{"formula": "CuPt-ordered InAlP2", "sg": "R3m", "case": "(0001) plane strained biaxially by -1%", "lab value": "Al0.5In0.5P (alloy, F-43m): smallest direct gap = 2.69 eV (film, 5 K)", "xc": "DFT (PBEsol)", "computed smallest direct gap [eV]": 1.553}
{"formula": "HfSiO4", "sg": "I41/amd", "xc": "HSE06 hybrid DFT", "computed smallest direct gap [eV]": 7.648}
{"formula": "hexagonal SiGe", "sg": "P-6m2", "xc": "DFT (PBEsol)", "computed smallest direct gap [eV]": 0.583}
{"formula": "rhombohedral Cd3ZnS3Te", "sg": "R3m", "xc": "HISS", "computed smallest direct gap [eV]": 2.148}
{"formula": "tetragonal Cd2Zn3Te5", "sg": "I-4m2", "case": "cell parameters taken from Mg2Zn3Te5", "lab value": "Cd0.4Zn0.6Te (alloy, zincblende, F-43m): optical gap = 1.7 eV (film, direct, thermally evaporated, annealed at 400 C in Ar, UV-VIS-NIR spectroscopy)", "xc": "r2SCAN meta-GGA", "computed smallest direct gap [eV]": 1.486}
{"formula": "monoclinic silica", "sg": "C2", "case": "-2.4% biaxial strain in (010), no Poisson relaxation", "lab value": "unstrained SiO2 (P42/mnm): optical gap = 8.75 eV (single crystal, 290 K, optical absorption threshold)", "xc": "GW (G0W0 from HSE06)", "computed smallest direct gap [eV]": 9.351}
{"formula": "Ga2B4As3Sb3", "sg": "P3m1", "case": "+2% biaxial strain in the (0001) plane, other dimensions held", "xc": "vdW-DF-C09", "remark": "doubtful: the gap is so narrow that the bands may be crossed or inverted", "computed smallest direct gap [eV]": 0.132}
{"formula": "wurtzite beryllium selenide", "sg": "P63mc", "case": "+4.5% [1-100]/[11-20] shear strain", "lab value": "unstrained BeSe (zincblende, F-43m): smallest direct gap = 5.5 eV (direct gap at zone centre)", "xc": "evGW0@r²SCAN", "computed smallest direct gap [eV]": 5.270}